{"formula": "A15 Nb3Pt", "sg": "Pm-3n, cubic", "case": "+2% isotropic strain within the (001) plane", "xc": "PET-OMat-S (machine-learned potential)", "volume [Å³ per atom]": 18.1, "experiment": "unstrained Nb3Pt (Pm-3n): volume = 16.96 Å³/atom (diffraction)"}
{"formula": "NbCo2Al", "sg": "P4/mmm, tetragonal", "case": "lattice fixed to that of MoCo2Al", "xc": "DFT-PBE", "mean nearest-neighbour distance [angstrom]": 2.487, "average distance from the Nb site to its 12 nearest neighbors [angstrom]": 2.671}
{"formula": "Bi2Br3I3", "case": "2D sheet, uniaxial ΔL/L_0 = +4.8% along the in-plane direction orthogonal to a shortest lattice vector", "xc": "DFT-PBE", "remark": "doubtful", "E_vac − E_CBM [eV]": 4.17}
{"formula": "MnFeCo3Ni3", "sg": "P4mm, tetragonal", "xc": "DFT-PBEsol", "average DOS within approximately ±0.2 eV of the Fermi level [states/eV per atom]": 1.143, "spin polarization near the Fermi level [%]": -9.26, "largest on-site spin moment [μB]": 2.691}
{"formula": "Mo", "sg": "Fm-3m, cubic", "xc": "DFT-PBE", "volume [Å³ per atom]": 16.1, "experiment": "Mo (Im-3m): volume = 15.59 Å³/atom (diffraction)"}
{"formula": "In3GaTeSe3", "sg": "P3m1", "xc": "PBEsol+D3(BJ)", "remark": "doubtful: the gap is so narrow that the bands may be inverted", "m_e* [m₀]": 0.06}
{"formula": "BiSb3Te6", "sg": "Cm, monoclinic", "case": "+1.2% isotropic strain within the (100) plane", "xc": "PBE+D3(BJ)", "volume [Å³ per atom]": 32.4}
{"formula": "InGaSe2", "case": "2D sheet, uniaxial strain of +3.2% parallel to the shortest primitive vector, no Poisson relaxation", "xc": "DFT-PBE", "computed E_g^dir [eV]": 1.248}
{"formula": "BaSrHfSnO6", "sg": "P42/mmc, tetragonal", "xc": "DFT-PBEsol", "incompressibility [GPa]": 164}
{"formula": "AuAgCd2", "sg": "Fm-3m", "xc": "SCAN", "average DOS within approximately ±0.2 eV of the Fermi level [states/eV per atom]": 0.239, "Fermi velocity averaged over the Fermi surface [10⁵ m/s]": 14.89}
{"formula": "ZrWAlC", "sg": "P-3m1, trigonal", "case": "P3m1 chemical order, 0% hetero-pairs", "xc": "DFT-r2SCAN", "volume [Å³ per atom]": 15.2}
{"formula": "WSnS4", "sg": "Cmmm, orthorhombic", "xc": "PET-OMat-S (machine-learned potential)", "remark": "doubtful: it relaxed to a cell whose proportions differ from the given one's by over 8%", "volume [Å³ per atom]": 22.1}
{"formula": "SbVBr8", "sg": "P2, monoclinic", "case": "-1.5% isotropic strain within the (010) plane", "xc": "PBE+D3(BJ)", "largest V–ligand distance in the first coordination shell [angstrom]": 2.609, "(010) out-of-plane strain [%]": 1.229}
{"formula": "MgCoGeO4", "sg": "Imma, orthorhombic", "case": "under biaxial strain of +1% in the (010) plane, other dimensions fixed", "xc": "rigid-ion Morse (force field)", "E(ε) − E(0) [meV atom⁻¹]": 2.483, "mean in-plane stress σ_∥ (positive = tensile) [GPa]": 3.689}
{"formula": "Ge3Sn", "sg": "P-3m1, trigonal", "case": "-1.6% isotropic strain within the (0001) plane", "xc": "DFT-PBE", "computed band-gap energy [eV]": 0.00}
{"formula": "Cr3Si-type V3As", "case": "+1% isotropic strain within the (110) plane", "xc": "DFT-r2SCAN", "E(ε) − E(0) [meV atom⁻¹]": 3.264, "mean in-plane stress σ_∥ (positive = tensile) [GPa]": 3.956}